[HSE06+D3] BiO2 (bismuth tetroxide) (C2/c): formation energy from the elements = -0.99 eV per atom
[r²SCAN+U+rVV10] Rb2MnMoBr6 (P2/c): V/N = 31.7 Å³ per atom
[r²SCAN+rVV10] Na4CuAuBi2 (C2/m): ρ = 6.30 g/cm^3, formation energy with respect to competing phases = 43 meV atom⁻¹, cohesive energy per atom = 2.53 eV per atom
[r2SCAN] Ag2CuNbSe4 (I222): net magnetization = 0.00 μ_B/atom
[r2SCAN] Fe2PdSi (F-43m): ρ = 8.15 g/cm^3, formation energy with respect to competing phases = 139 meV atom⁻¹, cohesive energy per atom = 4.75 eV per atom, total density of states (TDOS) at EF = 0.35 per eV per atom
[HSE06] alpha-manganese tetrafluoride: calculated band gap Eg = 4.27 eV
[r²SCAN+rVV10] HfMoI7 (Cm): ρ = 5.65 g/cm^3, formation energy with respect to competing phases = 1 meV atom⁻¹, cohesive energy per atom = 3.27 eV per atom
[r²SCAN+rVV10] K2AgSb (Cmcm): V/N = 33.3 Å³ per atom; vs observed: K2AgSb (C2221): volume = 33.97 Å³/atom (diffraction)
[r2SCAN] Mg2Ir5Pt5Zn8 (P4/mmm): formation energy from the elements = -0.46 eV per atom
[r2SCAN] ScHfOs2Ir6 (Amm2): formation energy from the elements = -0.53 eV per atom
[r²SCAN0] RbLi4F5 (I41/amd): formation energy from the elements = -3.13 eV per atom
[r2SCAN] CaRh6As4 (P-6m2): ρ = 9.31 g/cm^3, formation energy with respect to competing phases = 0 meV atom⁻¹, cohesive energy per atom = 4.91 eV per atom, total density of states (TDOS) at EF = 0.47 per eV per atom
[LDA] Hf3Pt4 (R-3), compare: elements: V0 (LDA) = 17.07 Å³ per atom, energy of formation ΔEf (DFT-LDA) = -1.097 eV per atom
[r²SCAN+D4] AgPaSe3 (Cmcm): energy required to release solid Se = 0.58 eV per atom
[GW (G0W0@r²SCAN)] Ca3As4 (P21/c), start: r²SCAN: calculated band gap Eg = 0.92 eV
[r2SCAN] chalcopyrite AgAlSe2 (I-42d): net magnetization = 0.00 μ_B/atom
[PBE] Li3Ge (C2/m): calculated band gap Eg = 0.00 eV
[HSE06] Ho2Lu4O9 (Cm) (remark: 4f levels left out): calculated band gap Eg = 5.48 eV
[HSE06] CuGe4P3 (Pc): calculated smallest valence-to-conduction band separation at the same k-point = 0.60 eV
[r2SCAN] NiV3S6 (P1) (remark: metallic, and in good metals electrons carry most of the heat): Debye velocity vD = 3.74 km/s, maximum sound velocity over all directions = 6.35 km/s, speed of the slowest acoustic mode in its slowest direction = 3.02 km/s, acoustic impedance Z (polycrystal) = 22.8 MRayl, minimum lattice thermal conductivity at 300 K (Cahill model) = 0.94 W m-1 K-1
[r²SCAN+rVV10] Co3Hf3SbTe3 (R3m): ρ = 9.57 g/cm^3, formation energy with respect to competing phases = 143 meV atom⁻¹, cohesive energy per atom = 5.09 eV per atom, total density of states (TDOS) at EF = 0.05 per eV per atom
[r2SCAN] EuCoGa5 (P4/mmm): formation energy from the elements = -0.36 eV per atom
[r2SCAN] VSi2 (vanadium disilicide) (I4/mmm): ρ = 4.72 g/cm^3, formation energy with respect to competing phases = 74 meV atom⁻¹, cohesive energy per atom = 5.06 eV per atom, total density of states (TDOS) at EF = 0.38 per eV per atom; vs observed: VSi2 (CrSi2 type, P6222): density = 4.71 g/cm³ (X-ray)
[r²SCAN+U] Na3CoCl6 (R-3): max. atomic moment = 2.99 μB, Js = 0.00 T, FM stabilisation energy against the most favourable competing order = -1 meV per magnetic atom